First-principles data

Compound, Space group, Case, Functional, Remark, Mean atomic volume [Å³ per atom], experiment
Zn4SSe2Te, P4/mmm, -, BEEF-vdW, -, 20.7, -
chalcopyrite CuAlS2, I-42d, -, SevenNet-0 (machine-learned potential), -, 18.7, volume = 18.38 Å³/atom (diffraction)
BaAg3Ge, I4mm, -, DFT-r2SCAN, -, 24.0, -
Li2AcAlTeSe2S, P1, -, DFT-r2SCAN, -, 24.7, -
La4Ga4SeS, C2/m, -, r²SCAN+rVV10, -, 25.0, -
Li2NaTaS4, P-42m, under biaxial strain of +1.5% in the (001) plane, DFT (LDA), -, 30.2, -
LiPtH, P4/mmm, -, PET-OMat-S (machine-learned potential), -, 10.3, -
Y2PdZnO6, R-3, -, DFT-r2SCAN, -, 11.6, -
LiZrRhSn, F-43m, under biaxial strain of -0.75% in the (001) plane, DFT-r2SCAN, -, 16.6, -
La2Ti2GeO9, C2/m, -, DFT-r2SCAN, -, 12.8, -
ordered Mg0.25Cd0.5Zn0.25, Fm-3m, -, PET-OMAD-S (machine-learned potential), -, 19.0, -
HfPtS3Se, P3m1, -, PET-OMAD-S+D3(BJ) (machine-learned potential), -, 19.0, -
Sr2CuZn, R3m, +3.6% uniaxial strain along [11-20], DFT-PBEsol, -, 31.7, -
GaBN2, P-4m2, -, DFT-PBEsol, -, 8.4, -
LiNO2, Imm2, -, DFT (LDA), -, 9.4, -
In3Al3NP5, P3m1, +1.5% [1-100] uniaxial strain, DFT-HSE06, -, 21.4, -
ordered SnS1.5Se0.5, P-1, under biaxial strain of +0.8% in the (100) plane, HSE06+D3(BJ), -, 23.1, -
stannite Cu2ZnSiTe4, -, under biaxial strain of -1.2% in the (100) plane, PET-OMat-S+D3(BJ) (machine-learned potential), -, 25.8, -
NiSi2, Cmce, -, DFT-HSE06, -, 12.5, NiSi2 (Fm-3m): volume = 13.17 Å³/atom (diffraction)
Sr2Ag6AlGa3, P-6m2, -, DFT-r2SCAN, -, 20.7, -
CrMn2Ni, P4/mmm, +0.75% [100] uniaxial strain, DFT-r2SCAN, doubtful, 13.1, -
Sb2Se2Te, R3m, -2% uniaxial strain along [0001], DFT (LDA), -, 27.2, unstrained Sb2Se2Te (R3m): volume = 28.79 Å³/atom (diffraction)
InAlGa2P3As, Pm, -, DFT-r2SCAN, -, 22.2, -
LaPdSi, P-6m2, -2.4% [1-100] uniaxial strain, vdW-DF-cx, doubtful: it relaxed to a cell whose proportions differ from the given one's by over 8%, 21.9, -